Calculated properties

- omega-Mo: EAM (force field) (remark: doubtful: it relaxed to a cell whose proportions differ from the given one's by over 8%) cell volume per atom 16.9 Å³/atom; vs lab value: Mo (Im-3m): volume 15.58 Å³/atom (diffraction)
- LaCN2Cl in P2_1/m: PBEsol cell volume per atom 15.5 Å³/atom; vs lab value: volume 15.92 Å³/atom (diffraction)
- In3Ni2 in P-3m1: SG4 cell volume per atom 17.3 Å³/atom; vs lab value: volume 17.65 Å³/atom (diffraction)
- ordered Ta0.5Nb0.5S2 in P3m1, superlattice, 4/4 stacking: rVV10 cell volume per atom 19.7 Å³/atom
- Hf4Os2Al3In3 in P-6m2, 1 + 1 superlattice: r2SCAN cell volume per atom 18.3 Å³/atom
- Cr3Ge in P6_3/mmc: HSE06 cell volume per atom 12.0 Å³/atom
- TiGeO4 in P2_1, superlattice, 2/2 stacking: MACE-MPA-0 (machine-learned potential) cell volume per atom 19.0 Å³/atom
- PdVTa in P4mm, superlattice, 1/1 stacking: r2SCAN cell volume per atom 15.5 Å³/atom
- body-centered cubic Pd: r2SCAN cell volume per atom 15.1 Å³/atom; vs lab value: Pd (Fm-3m): volume 14.75 Å³/atom (diffraction)
- FeMnWMoV4 in Pmm2, superlattice, 1/1 stacking: PBEsol cell volume per atom 12.8 Å³/atom
- B2 AlPd: LDA cell volume per atom 13.8 Å³/atom
- Cu2ScLaCa2Se6 in P-1, superlattice, 2/2 stacking: PET-OMat-S (machine-learned potential) cell volume per atom 24.4 Å³/atom
- BiCs2SbS4 in P3m1, superlattice, 3/3 stacking: HSE06 cell volume per atom 29.9 Å³/atom
- GaAu3Ba in I4mm: r2SCAN cell volume per atom 23.6 Å³/atom
- NiAgIn4 in P4/mbm, 2 + 2 superlattice: r2SCAN cell volume per atom 20.4 Å³/atom
- ZnMnZr2 in P4/mmm: AM05 cell volume per atom 16.8 Å³/atom
- AgCo3TaNb in R3m: HSE06 cell volume per atom 13.7 Å³/atom
- ScBaN3 in Pm-3m: HSE06 cell volume per atom 15.6 Å³/atom
- Co8RhIr in P2_1/m, superlattice, 2/2 stacking: PBEsol cell volume per atom 11.2 Å³/atom
- NiSrS3 in P6_3/mmc: PET-OMat-S (machine-learned potential) cell volume per atom 20.3 Å³/atom
- Rb2Pb2AsBi in P3m1: LAK cell volume per atom 41.6 Å³/atom
- PtZn3 in I4/mmm: PBEsol cell volume per atom 13.8 Å³/atom
- Fe2Co2Ni3Pd3 in Pm, 1 + 1 superlattice: PBEsol cell volume per atom 12.0 Å³/atom
- AgCu3Au3In in P3m1, 2 + 2 superlattice: PBEsol cell volume per atom 15.5 Å³/atom